First-principles data

Task: estimate the r²SCAN result for CuSn4 [Ccce] (under uniaxial strain of +2% in the [010] direction).
Answer: atomic volume 24.2 A^3/atom

Task: estimate the MS-PBEl result for MgRhN [P4/mmm].
Answer: atomic volume 12.4 A^3/atom

Task: estimate the GGA-PBEsol result for SrBiO3 [R3].
Answer: atomic volume 16.1 A^3/atom
Experimentally, SrBiO3 (P21/c) has a volume of 15.38 Å³/atom (diffraction).

Task: estimate the LAK result for BaCdO2 [R-3m].
Answer: atomic volume 17.4 A^3/atom
When BaCdO2 (Pnma) is measured, the volume is 16.86 Å³/atom (diffraction).

Q: What does r2SCAN+rVV10 give for Sc2S3 [R-3c] ((11-20) in-plane biaxial strain of +0.8%)?
A: The atomic volume is 21.2 A^3/atom.

Q: What does vdW-DF give for CdTlAs3O6 [R3]?
A: The atomic volume is 20.2 A^3/atom.

Task: estimate the r²SCAN result for RhNi2Al3 [P-3m1].
Answer: atomic volume 12.3 A^3/atom

Task: estimate the PET-OMat-S (machine-learned potential) result for LiMoOsAl [F-43m].
Answer: atomic volume 14.0 A^3/atom

Task: estimate the AM05 result for CMo2 [P-3m1] ((10-10) in-plane biaxial strain of +1.5%).
Answer: atomic volume 12.4 A^3/atom

Q: What does SG4 give for Cs2RbMg3H9 [R-3m] (under uniaxial strain of -1% in the [11-20] direction)?
A: The atomic volume is 15.5 A^3/atom.

Q: What does GGA-PBEsol give for CsRbCdMg2O4 [Cm]?
A: The atomic volume is 16.7 A^3/atom.

Q: What does LDA give for Ba2Sc2O5 [P4/mmm] (at 9 GPa)?
A: The atomic volume is 14.0 A^3/atom.

Q: What does r²SCAN give for Li3Ti3Ir3SnSi2 [Imm2] ((100) in-plane biaxial strain of +0.75%)?
A: The atomic volume is 14.1 A^3/atom.

Task: estimate the MACE-MPA-0 (machine-learned potential) result for wurtzite BeTe.
Answer: atomic volume 23.4 A^3/atom

Task: estimate the rVV10 result for P8SeS3 [P1].
Answer: atomic volume 23.0 A^3/atom

Task: estimate the r²SCAN result for Sc2Ge [P4/nmm].
Answer: atomic volume 20.6 A^3/atom